Q: What does r2SCAN give for Al6N2P2SbAs (space group No. 1)?
A: The a-axis lattice constant is 6.348 Å, the cell parameter along the b axis is 6.351 Å, the c-axis lattice parameter is 6.458 Å, the theoretical density is 3.468 g/cm^3 and the mean NN distance is 2.098 Å.

Q: What does r2SCAN give for SnIn2Ca3 (space group No. 65)?
A: The a-axis lattice constant is 5.460 Å, the cell parameter along the b axis is 16.77 Å, the c-axis lattice parameter is 3.711 Å, the theoretical density is 4.579 g/cm^3 and the mean NN distance is 3.266 Å.

Task: estimate the HSE06 result for chalcopyrite zinc tin arsenide.
Answer: a-axis lattice constant 5.885 Å, c-axis lattice parameter 11.79 Å, theoretical density 5.433 g/cm^3, mean NN distance 2.518 Å, minimum first-shell distance around Sn 2.618 Å and maximum first-shell Sn–neighbour separation r_max 2.618 Å
Experiment gives it a = 5.851, c = 11.703 Å (experimental value quoted from earlier work) and a density of 5.53 g/cm³ (chalcopyrite, pycnometric).

Q: What does r2SCAN give for ZnSiN2 (space group I-42d) (at 10 GPa)?
A: The a-axis lattice constant is 4.382 Å, the c-axis lattice parameter is 8.186 Å, the theoretical density is 5.133 g/cm^3, the mean NN distance is 1.797 Å, the minimum first-shell distance around N is 1.726 Å and the maximum first-shell N–neighbour separation r_max is 1.726 Å.

Task: estimate the HSE06 result for K3Ta2BiO9 (space group P-3m1) (+1.5% biaxial strain in the (0001) plane).
Answer: a-axis lattice constant 5.788 Å, c-axis lattice parameter 6.913 Å, theoretical density 6.889 g/cm^3, mean NN distance 2.171 Å, minimum first-shell distance around O 1.988 Å and maximum first-shell O–neighbour separation r_max 2.091 Å

Q: What does r2SCAN give for Y2AsN (space group No. 123) (under 5 GPa pressure)?
A: The a-axis lattice constant is 3.776 Å, the c-axis lattice parameter is 5.374 Å, the theoretical density is 5.780 g/cm^3, the mean NN distance is 2.670 Å, the minimum first-shell distance around As is 2.670 Å and the maximum first-shell As–neighbour separation r_max is 2.687 Å.

Task: estimate the PBEsol result for ZnMgCdTe3 (space group No. 8).
Answer: a-axis lattice constant 7.764 Å, cell parameter along the b axis 13.43 Å, c-axis lattice parameter 4.459 Å, theoretical density 5.105 g/cm^3, mean NN distance 2.686 Å and avg. distance from Zn to its 4 NNs 2.644 Å

Q: What does r2SCAN give for AlZnBO4 (space group No. 82)?
A: The a-axis lattice constant is 4.498 Å, the c-axis lattice parameter is 6.993 Å, the theoretical density is 3.925 g/cm^3, the mean NN distance is 1.589 Å, the minimum first-shell distance around B is 1.474 Å and the maximum first-shell B–neighbour separation r_max is 1.474 Å.

Q: What does r2SCAN give for Al3P2As (space group No. 119) ((001) in-plane biaxial strain of +1.5%)?
A: The a-axis lattice constant is 3.976 Å, the c-axis lattice parameter is 16.37 Å, the theoretical density is 2.796 g/cm^3, the mean NN distance is 2.402 Å, the minimum first-shell distance around Al is 2.392 Å and the maximum first-shell Al–neighbour separation r_max is 2.448 Å.

Q: What does r2SCAN give for Sc2MgGeO6 (space group No. 164)?
A: The a-axis lattice constant is 3.210 Å, the c-axis lattice parameter is 13.34 Å, the theoretical density is 3.944 g/cm^3, the mean NN distance is 1.970 Å, the minimum first-shell distance around O is 1.887 Å and the maximum first-shell O–neighbour separation r_max is 2.031 Å.

Q: What does r2SCAN give for CdPb2S3 (space group No. 71) ((001) in-plane biaxial strain of +4.5%)?
A: The a-axis lattice constant is 4.237 Å, the cell parameter along the b axis is 6.161 Å, the c-axis lattice parameter is 11.92 Å, the theoretical density is 6.647 g/cm^3, the mean NN distance is 2.833 Å and the minimum first-shell distance around Cd is 2.763 Å.

Q: What does r2SCAN give for Ba2N2H (space group No. 15) ((001) in-plane biaxial strain of -1%)?
A: The a-axis lattice constant is 14.04 Å, the cell parameter along the b axis is 4.208 Å, the c-axis lattice parameter is 7.149 Å, the theoretical density is 4.909 g/cm^3, the mean NN distance is 2.111 Å and the minimum first-shell distance around N is 1.278 Å.

Task: estimate the r2SCAN result for Pd2PtAu (space group P4/mmm).
Answer: a-axis lattice constant 2.794 Å, c-axis lattice parameter 8.007 Å, theoretical density 16.07 g/cm^3 and mean NN distance 2.780 Å

Q: What does r2SCAN give for VZr2B4 (space group No. 71) ((001) in-plane biaxial strain of -2.4%)?
A: The a-axis lattice constant is 3.047 Å, the cell parameter along the b axis is 3.272 Å, the c-axis lattice parameter is 15.12 Å, the theoretical density is 6.094 g/cm^3, the mean NN distance is 2.026 Å and the minimum first-shell distance around B is 1.731 Å.

Q: What does r2SCAN give for CuMgP (space group No. 129)?
A: The a-axis lattice constant is 3.822 Å, the c-axis lattice parameter is 6.125 Å, the theoretical density is 4.410 g/cm^3 and the mean NN distance is 2.483 Å.

Task: estimate the r2SCAN result for AlZnScO4 (space group No. 160) (+2.4% axial strain in the [0001] direction).
Answer: a-axis lattice constant 3.199 Å, c-axis lattice parameter 25.92 Å, theoretical density 4.365 g/cm^3, mean NN distance 1.942 Å, minimum first-shell distance around O 1.847 Å and maximum first-shell O–neighbour separation r_max 2.138 Å